DFT results

[LDA] Ga4SnSb2Te (I-42m): min. optical phonon freq. at Γ (imag. as negative) = 50.40 cm-1
[GGA-PBEsol] LiZrRuAs (F-43m): min. optical phonon freq. at Γ (imag. as negative) = 177.6 cm-1, average lattice thermal conductivity at room temperature = 15.29 W/mK, directionally averaged lattice thermal conductivity at room temperature without isotope scattering = 16.21 W/mK
[rVV10] AlSiTe3 (P-31m), lattice fixed to that of InSiTe3: min. optical phonon freq. at Γ (imag. as negative) = 54.17 cm-1
[PET-OMat-S (machine-learned potential)] Mo3WN4 (P-6m2): min. optical phonon freq. at Γ (imag. as negative) = 129.1 cm-1
[r²SCAN] BeHgS2 (I-42d): min. optical phonon freq. at Γ (imag. as negative) = 45.75 cm-1, mean electronic dielectric constant ε_∞ = 6.678, isotropically averaged refractive index n(λ → ∞) = 2.584
[r²SCAN] NbO (niobium monoxide) (Pm-3m), (110) biaxial strain, ε_∥ = +3%, ε_⊥ = 0: min. optical phonon freq. at Γ (imag. as negative) = 89.51 cm-1
[PET-OMat-S (machine-learned potential)] InGa2BP4 (R3m), +1% biaxial strain parallel to (0001): min. optical phonon freq. at Γ (imag. as negative) = 49.93 cm-1
[HSE] ZrIr2Li (P4/mmm): min. optical phonon freq. at Γ (imag. as negative) = 91.78 cm-1
[N12] Li2Be2PAs (P-6m2): min. optical phonon freq. at Γ (imag. as negative) = 15.48 cm-1, mean electronic dielectric constant ε_∞ = 12.23, isotropically averaged refractive index n(λ → ∞) = 3.497
[r²SCAN] Zn3SSe2 (P31m): min. optical phonon freq. at Γ (imag. as negative) = 59.57 cm-1, average lattice thermal conductivity at room temperature = 14.48 W/mK, κ_L (⊥ c, 300 K) = 14.70 W/mK, lattice thermal conductivity in the c direction at room temperature = 14.04 W/mK, directionally averaged lattice thermal conductivity at room temperature without isotope scattering = 15.09 W/mK
[PET-OMat-S (machine-learned potential)] Zn2STe (P3m1), (11-20) biaxial strain, ε_∥ = +2.4%, ε_⊥ = 0: min. optical phonon freq. at Γ (imag. as negative) = 28.16 cm-1
[MACE-MPA-0 (machine-learned potential)] Ca2AsSb2 (Immm): min. optical phonon freq. at Γ (imag. as negative) = 63.16 cm-1
[optPBE-vdW] Ba2LuPO6 (Fm-3m), -0.8% biaxial strain parallel to (001): min. optical phonon freq. at Γ (imag. as negative) = 135.1 cm-1
[GGA-PBEsol] Ag2TaAsO6 (P-1): min. optical phonon freq. at Γ (imag. as negative) = 29.76 cm-1, mean electronic dielectric constant ε_∞ = 4.572, isotropically averaged refractive index n(λ → ∞) = 2.138
[MACE-MPA-0 (machine-learned potential)] Ba2VO4 (I4/mmm): min. optical phonon freq. at Γ (imag. as negative) = 87.98 cm-1
[HSE] Y3Sc2InN6 (C2/m): min. optical phonon freq. at Γ (imag. as negative) = 79.40 cm-1
[r²SCAN] Cd3Zn2Te5 (R3m): min. optical phonon freq. at Γ (imag. as negative) = 22.49 cm-1
[GGA-PBEsol] W3Rh5 (Amm2), at 4.5 GPa: min. optical phonon freq. at Γ (imag. as negative) = 104.2 cm-1
[GGA-PBEsol] InGa4Al3As8 (R3m): min. optical phonon freq. at Γ (imag. as negative) = 28.94 cm-1, average lattice thermal conductivity at room temperature = 17.67 W/mK, κ_L (⊥ c, 300 K) = 20.90 W/mK, lattice thermal conductivity in the c direction at room temperature = 11.21 W/mK, directionally averaged lattice thermal conductivity at room temperature without isotope scattering = 17.81 W/mK
[HSE06+D3] solid hydrogen peroxide (HO) (P41212), (110) biaxial strain, ε_∥ = +2.4%, ε_⊥ = 0: min. optical phonon freq. at Γ (imag. as negative) = 83.79 cm-1
[GGA-PBEsol] CaZn2P2 (P-3m1), +1.5% biaxial strain in the (0001) plane: min. optical phonon freq. at Γ (imag. as negative) = 87.81 cm-1, average lattice thermal conductivity at room temperature = 5.991 W/mK, κ_L (⊥ c, 300 K) = 6.773 W/mK, directionally averaged lattice thermal conductivity at room temperature without isotope scattering = 6.178 W/mK [measured: unstrained CaZn2P2 (P-3m1): thermal conductivity 3.3 W/(m K) (295 K, experimental lattice thermal conductivity)]
[MACE-MPA-0 (machine-learned potential)] MgAuO2 (C2/m): min. optical phonon freq. at Γ (imag. as negative) = -115.3 cm-1
[r²SCAN] Li5PSe (P4/mmm): min. optical phonon freq. at Γ (imag. as negative) = 120.8 cm-1, mean electronic dielectric constant ε_∞ = 5.456, isotropically averaged refractive index n(λ → ∞) = 2.336, double refraction (n_e − n_o) = -0.003
[LDA] RbLiWO4 (I-4): min. optical phonon freq. at Γ (imag. as negative) = 90.82 cm-1